DFT results

[r2SCAN+rVV10] MoO3 (R3m): calculated VBM–CBM gap = 2.40 eV [measured: MoO3 (orthorhombic alpha-MoO3, Pnma): band gap = 3.2 eV]
[DD-r2SCANH] rutile titanium dioxide: calculated VBM–CBM gap = 3.46 eV [measured: band gap = 3.02 eV (rutile, direct)]
[r2SCAN+rVV10] Ta4Ti4SrBa3Na4O24 (R3m, No. 160): calculated VBM–CBM gap = 2.56 eV
[HSE06] (NO)(SO2)(BF4) (P1): calculated VBM–CBM gap = 3.53 eV
[HSE06] lanthanum zinc titanate (P2_1/c, No. 14): calculated VBM–CBM gap = 4.75 eV [measured: band gap = 3.9 eV (powder, diffuse reflectance)]
[r2SCAN] In3Au5PdLa2Ca (I-4m2, No. 119): calculated VBM–CBM gap = 0.00 eV
[HSE06] Hf8AgYCa2Ba4O24 (Pm, No. 6): calculated VBM–CBM gap = 5.46 eV
[r2SCAN] Y6Al2CH (Fm-3m, No. 225): calculated VBM–CBM gap = 0.00 eV
[HSE06] WURb2Sb2O12 (P2, No. 3): calculated VBM–CBM gap = 3.69 eV
[r2SCAN] orthorhombic silicon diarsenide: calculated VBM–CBM gap = 1.40 eV
[HSE06] Mg2NO6H3 (P2_1, No. 4): calculated VBM–CBM gap = 5.26 eV
[r2SCAN] GaAl(H2S)BrCl5·H2O (P1): calculated VBM–CBM gap = 4.66 eV